First-principles data

Within HSE06, CsCaP (P4/nmm, #129) is found to have a theoretical smallest direct band-gap energy E_g,dir of 2.62 eV.

Experiment gives Dy2O3 (Ia-3) a band gap of 5.0 eV. Within HSE06, Dy₂O₃ (P3̄m1, #164) (remark: 4f levels left out) is found to have a theoretical smallest direct band-gap energy E_g,dir of 6.13 eV.

Within HSE06, Cs2BeSiO4 (Imm2) is found to have a theoretical smallest direct band-gap energy E_g,dir of 6.34 eV.

PBr₄ (R3̄m, #166) was studied in HSE06, where its theoretical smallest direct band-gap energy E_g,dir equals 2.41 eV.

Experiment gives BaCd2P2 (P-3m1) a band gap of 1.46 eV (powder, photoluminescence). Within HSE06, BaCd2P2 (P63/mmc) is found to have a theoretical smallest direct band-gap energy E_g,dir of 1.10 eV.

KY(SO₄)₂ (R3̄, #148) was studied in HSE06, where its theoretical smallest direct band-gap energy E_g,dir equals 7.64 eV and its ρ equals 2.84 g/cm3.

Pb2P2Se6 (P21/c) was studied in r2SCAN, where its theoretical smallest direct band-gap energy E_g,dir equals 2.12 eV.

Within HSE06, Rb₂MgSiS₄ (I4̄2m, #121) is found to have a theoretical smallest direct band-gap energy E_g,dir of 4.88 eV.

KLiS (F4̄3m, #216) was studied in PBE, where its theoretical smallest direct band-gap energy E_g,dir equals 3.36 eV.

Lu₂O₂(SO₃) (P1̄, #2) was studied in HSE06, where its theoretical smallest direct band-gap energy E_g,dir equals 6.32 eV.

Within HSE06, K₃InBr₃Cl (Pm3̄m, #221) is found to have a theoretical smallest direct band-gap energy E_g,dir of 2.53 eV.

Within HSE06, HoScO₂Br₂ (Pmmn, #59) (remark: 4f levels left out) is found to have a theoretical smallest direct band-gap energy E_g,dir of 4.42 eV.